Computed values

We ran SevenNet-l3i5 (machine-learned potential) on B₅N₄As (I4̄m2) (remark: doubtful: it relaxed to a cell whose proportions differ from the given one's by over 8%) and found that its VRH shear modulus G is 138.1 GPa, its modulus of elasticity (Hill average) is 356.6 GPa, its elastic modulus C11 is 620.4 GPa, its elastic modulus C12 is 109.1 GPa, its elastic modulus C13 is 201.9 GPa and its elastic modulus C33 is 350.0 GPa.
Experimentally, FeNi (P4/mmm) has a volume of 11.49 Å³/atom (diffraction). When L10 FeNi (P4/mmm) is calculated with EAM (force field), the cell volume per atom is 10.3 Å³ per atom.
When AlBaAs₂O₈ (P3̄m1) is calculated with GGA-PBEsol, the cell volume per atom is 14.7 Å³ per atom.
When NbZr₃Hf₂N₆ (P6̄m2) is calculated with r²SCAN, the bulk resistivity at room temperature is 47.5 μΩ-cm.